Simulation summary

monoclinic Al3Y2Si2 (space group No. 12), -3.6% biaxial strain in the (100) plane by r2SCAN -> a-axis length 10.33 angstrom, lattice parameter b 3.895 angstrom, unit-cell parameter c 6.375 angstrom, theoretical density 4.144 g cm⁻³, average nearest-neighbour interatomic distance 2.591 angstrom, smallest first-neighbour distance of silicon 2.363 angstrom; vs observed: Al3Y2Si2 (C2/m): a = 10.22, b = 4.035, c = 6.617 Å (X-ray diffraction, on the paper's own axes)